{"compound": "C15 HfMo₂", "expt.": "volume 17.90 Å³/atom (diffraction)", "method": "PBE0", "average volume per atom [Å³ per atom]": 17.8}